Computed values

According to SevenNet-0 (machine-learned potential), Sc₂Al₃Si₂ in C2/m has a heat of formation of -0.50 eV per atom.
According to r2SCAN meta-GGA, a neutral Ga interstitial in defect stannite ZnGa2Se4 in I-42m (35-atom cell) has a maximum atomic displacement in the host lattice of 0.361 angstrom.
According to r2SCAN meta-GGA, V_Sr (q = 0) in Na₂SrO₂ in P3̄m1 (45-atom cell) has an avg. 1NN radial relaxation around the defect (+ outward, − inward) of 0.215 angstrom and a maximum atomic displacement in the host lattice of 0.215 angstrom.
At the r2SCAN+D3(BJ) level, Sb_S (q = 0) (6-fold site) in Bi₂Sb₄S₂Te₇ in P3m1 (45-atom cell) shows a computed maximum gap around the Fermi energy of 0.351 eV and a computed E_LUMO − E_HOMO of 0.000 eV.
According to PET-OMAD-S (machine-learned potential), MgRh₆SiAs₃ in P6̄m2 has a heat of formation of -0.66 eV per atom.
According to DFT (PBEsol), the CdZn₃Se₂Te₂ (112̄0) surface in P3m1 (6.3 Å film) has a γ_surf of 0.25 J/m2.
At the LDA+SOC level, Ga_Mg in Mg₆TiO₈ in Fm3̄m (4.17% Ga) shows a total spin moment ms of the cell of 0.996 μ_B, a maximum spin magnetic moment on a single atom of 0.291 μ_B and a maximum magnitude of the site-projected orbital moment of 0.016 μ_B.
According to HISS, Hg_Zn in CaAu₂AgZn₂ in P3̄m1 (1 in 12) has a density of states within about 0.4 eV of the Fermi energy of 0.309 states/eV per atom.
At the DFT (PBEsol) level, the Cu₂ZnI₄ (101) surface in I4̄2m (5.3 Å film) shows an electron affinity of 2.84 eV.
At the r2SCAN+D3(BJ) level, the Ag₂SnTe₃ (100) surface in Cmc2₁ (20.2 Å film) shows an electron affinity of 4.35 eV.
According to DFT (PBEsol), Cl_Te in ordered ScTe₀.₅Se₀.₅ in P6₃/mmc (1 in 8) has a density of states within about 0.4 eV of the Fermi energy of 0.488 states/eV per atom.
At the DFT (PBEsol) level, ordered MnGa₀.₂₅Al₀.₇₅ in Pmmm shows a density of states within about 0.4 eV of the Fermi energy of 0.574 states/eV per atom, a spin polarization near EF of -38.70 % and a maximum spin magnetic moment on a single atom of 2.385 μ_B.
At the HISS level, KPrO2 in R-3m shows a maximum spin magnetic moment on a single atom of 1.908 μ_B.
At the PBE0 level, a neutral H interstitial in K2HN3C3O3 in Cmcm (24-atom cell) shows a computed maximum gap around the Fermi energy of 3.890 eV, a computed E_LUMO − E_HOMO of 2.675 eV, a total spin moment ms of the cell of 1 μ_B and a maximum spin magnetic moment on a single atom of 0.185 μ_B. In the lab, undoped K2HN3C3O3 (Cmcm) shows an optical gap of 4.94 eV (UV absorption cut-off edge).
At the r2SCAN+D3(BJ) level, a (112̄0)-oriented surface of Ca₂NCl (calcium nitride chloride) in P6₃/mmc (3.6 Å film) (remark: doubtful: it includes the strain energy of another functional's geometry) shows a γ_surf of 0.89 J/m2.
According to r2SCAN meta-GGA, YInSe₃ in P2₁/m has a smallest interatomic separation of 2.531 angstrom.
At the DFT (PBEsol) level, Ag₃Cu in P4/nmm shows a heat of formation of 0.03 eV per atom.
At the HISS+SOC level, the (110) surface of BiF3 in Cmcm (13.7 Å film) shows a computed direct band gap of 6.056 eV.
At the DFT (PBEsol) level, the Ba₂Ag₆As₅ (101) surface in I4/mmm (13.4 Å film) shows a density of states within about 0.2 eV of the Fermi energy of 0.377 states/eV per atom.
According to HSE06 hybrid DFT, the Cs₂Sb₂Al₂O₇ (101̄0) surface in P3̄m1 (9.9 Å film) has an average nearest-neighbor distance of 1.976 angstrom, a distance between the top and bottom atomic planes of the slab of 9.644 angstrom and a smallest interatomic separation of 1.686 angstrom.
According to r2SCAN+SOC, the (101) surface of Pt3Ag2 in I4/mmm (8.3 Å film) (remark: doubtful: it includes the strain energy of another functional's geometry) has a γ_surf of 1.54 J/m2.
At the MS0 level, In substituting for Al in Zn3Al in I4/mmm (1 in 8) shows a density of states within about 0.4 eV of the Fermi energy of 0.310 states/eV per atom.
According to HSE06 hybrid DFT, Cr_Ti (q = 0) in Cr₂TiO₄ in Fddd (28-atom cell, from the pure elements) has an energy of formation of 4.17 eV.
At the HSE06 hybrid DFT level, the CoNi₂Te₂ (010) surface in Ibam (5.2 Å film) shows a work function of 4.66 eV.
According to r2SCAN meta-GGA, the (100) surface of BaMoFeP2 in I-4m2 (7.7 Å film) has a total magnetic moment per atom of 0.46 μ_B/atom.
At the CAM-B3LYP level, H_O (next to 2 Sc and 1 Ta) in wolframite-type scandium tantalate in P2/c (1 in 16) (remark: doubtful: differences from other cells or methods may come from unequal k-meshes, smearings or other settings) shows a maximum spin magnetic moment on a single atom of 0.423 μ_B.
At the HSE06 hybrid DFT level, the (11-20) surface of Mo2CoNiSi2 in R3m (7.7 Å film) shows a work function of 4.54 eV.
According to BEEF-vdW, a neutral Ga vacancy (4-fold site) in Ba2Ga3Al4Ge in P-4m2 (40-atom cell) has a density of states within about 0.4 eV of the Fermi energy of 0.303 states/eV per atom.
At the r2SCAN meta-GGA level, the YPdZn (101̄0) surface in P6̄2m (18.7 Å film) shows a density of states within about 0.2 eV of the Fermi energy of 0.703 states/eV per atom.
At the r2SCAN meta-GGA level, the Mg₆Pd₂Zn (112̄0) surface in P3̄m1 (9.2 Å film) shows an average nearest-neighbor distance of 2.692 angstrom, a distance between the top and bottom atomic planes of the slab of 7.407 angstrom and a smallest interatomic separation of 2.547 angstrom.
According to DFT (PBEsol), Sc4Sn2S7N in Immm (far pair) (remark: doubtful) has a pair binding energy (negative = bound) of 0.388 eV.
At the r2SCAN meta-GGA level, Cd_Zn (site 2 of 3) in Y₂AgZn₄Al₃ in C222 (1 in 12) shows a ΔE_sub of 0.42 eV.